We ran PET-MAD-S 1.6 (machine-learned potential) on HfVNbN₃ (I4mm, tetragonal) and found that its cell volume per atom is 10.6 Å^3/atom. We ran optB88-vdW on zinc-blende ZnS (F-43m) and found that its cell volume per atom is 20.4 Å^3/atom. Measurements on it find a volume of 19.84 Å³/atom (diffraction). When GaAs (at 2 GPa) is calculated with Tersoff (force field), the cell volume per atom is 22.0 Å^3/atom. When GaAs (F-43m) at ambient pressure is measured, the volume is 22.59 Å³/atom (diffraction). We ran PET-OMat-S (machine-learned potential) on IrPtAg₂ (P4/mmm, tetragonal) and found that its cell volume per atom is 16.3 Å^3/atom. We ran optB86b-vdW on AlB2-type MoB₂ and found that its cell volume per atom is 8.8 Å^3/atom. In experiments on it, the volume is 8.36 Å³/atom (diffraction). We ran PBE+D3(BJ) on AuGa₂ (Fm3̄m, cubic) and found that its cell volume per atom is 19.1 Å^3/atom. Experiment gives it a volume of 18.57 Å³/atom (diffraction). When ZnAl₂O₄ spinel is calculated with PET-OMat-S (machine-learned potential), the cell volume per atom is 9.8 Å^3/atom. As measured, it has a volume of 9.44 Å³/atom (diffraction). When InGa₂PBi₂ (I4̄m2, tetragonal) is calculated with DFT (LDA), the cell volume per atom is 28.4 Å^3/atom. When CsCl-type MgPd (Pm-3m) is calculated with WC, the cell volume per atom is 15.7 Å^3/atom. Experimentally, it has a volume of 15.78 Å³/atom (diffraction). We ran WC on ZnO (+1.5% uniaxial strain along [0001]) and found that its cell volume per atom is 12.0 Å^3/atom. Experimentally, unstrained ZnO (P63mc) has a volume of 11.90 Å³/atom (293 K, diffraction). When InAl2P2Sb (I-4m2) is calculated with DFT-PBEsol, the cell volume per atom is 24.8 Å^3/atom. We ran PET-OMAD-S (machine-learned potential) on In₂GaP₃ (P3̄m1, trigonal) and found that its cell volume per atom is 19.0 Å^3/atom. When NaCl-type SrTe is calculated with DFT-PBE, the cell volume per atom is 38.0 Å^3/atom. We ran DFT-PBE on NbMoGe₄ (P4/mmm, tetragonal) and found that its cell volume per atom is 16.2 Å^3/atom. When ScInN2 (P-4m2) (+0.5% biaxial strain in the (001) plane) is calculated with DFT-PBE, the cell volume per atom is 15.4 Å^3/atom. We ran DFT-PBE on ordered Al₀.₂₅In₀.₇₅P (P4̄3m, cubic) and found that its cell volume per atom is 25.0 Å^3/atom. We ran DFT-r2SCAN on IrAgNiAl₃ (P4mm, tetragonal) and found that its cell volume per atom is 13.8 Å^3/atom. We ran DFT-PBEsol on TaZrC₂ (P6̄m2, hexagonal) and found that its cell volume per atom is 12.2 Å^3/atom. When RuSe2 (Pnnm) is calculated with DFT-PBEsol, the cell volume per atom is 18.0 Å^3/atom. In experiments on RuSe2 (Pa-3), the volume is 17.41 Å³/atom (diffraction). When In₂AlP₃ (I4̄m2, tetragonal) is calculated with PET-OMat-S (machine-learned potential), the cell volume per atom is 24.4 Å^3/atom. When NaAu₂ (P6/mmm, hexagonal) is calculated with DFT-r2SCAN, the cell volume per atom is 19.0 Å^3/atom. In experiments on NaAu2 (Fd-3m), the volume is 20.16 Å³/atom (diffraction). We ran rigid-ion Morse (force field) on Li₂O (Fm3̄m, cubic) (-1.2% biaxial strain in the (111) plane) and found that its cell volume per atom is 8.1 Å^3/atom. In the lab, unstrained Li2O (Fm-3m) shows a volume of 8.18 Å³/atom (diffraction). When L12 ScAl₃ (at 15 GPa) is calculated with DFT-PBEsol, the cell volume per atom is 14.9 Å^3/atom. We ran DFT-PBE on wurtzite AlN (P63mc) and found that its cell volume per atom is 10.7 Å^3/atom. In experiments on it, the volume is 10.43 Å³/atom (diffraction).